Simulation summary

[MACE-MPA-0 (machine-learned potential)] ordered MgSn0.5Ge0.5O3 in R3: Hill shear modulus = 85.04 GPa, Hill Young's modulus EH = 216.2 GPa, elastic modulus C11 = 282.3 GPa, elastic modulus C12 = 114.7 GPa, elastic modulus C13 = 86.11 GPa, elastic modulus C33 = 280.4 GPa
[rigid-ion Morse (force field)] ordered Ba0.5Ca0.5ZrO3 in Pmm2: Hill shear modulus = 93.42 GPa, Hill Young's modulus EH = 236.9 GPa, isotropic Poisson ratio (VRH) = 0.268, polycrystalline P-wave velocity = 7.509 km/s, aggregate shear-wave velocity VS = 4.226 km/s, elastic Debye temperature θD = 574.5 K
[GGA-PBE] GaN: Hill shear modulus = 104.1 GPa, Hill Young's modulus EH = 260.7 GPa, elastic modulus C11 = 328.8 GPa, elastic modulus C12 = 118.6 GPa, elastic modulus C13 = 82.27 GPa [expt.: shear modulus = 121 GPa (wurtzite, single crystal, indentation), Young's modulus = 295 GPa (nanoindentation), C11 = 390 GPa (wurtzite, single crystal, bulk), C12 = 145 GPa (wurtzite), C13 = 106 GPa (single crystal, 300 K)]
[GFN1-xTB (tight binding)] ordered Ge0.875Si0.125 in Pmn21: Hill shear modulus = 32.34 GPa, Hill Young's modulus EH = 83.44 GPa, isotropic Poisson ratio (VRH) = 0.290, estimated Vickers hardness (empirical correlation) = 4.883 GPa, polycrystalline P-wave velocity = 4.858 km/s, aggregate shear-wave velocity VS = 2.641 km/s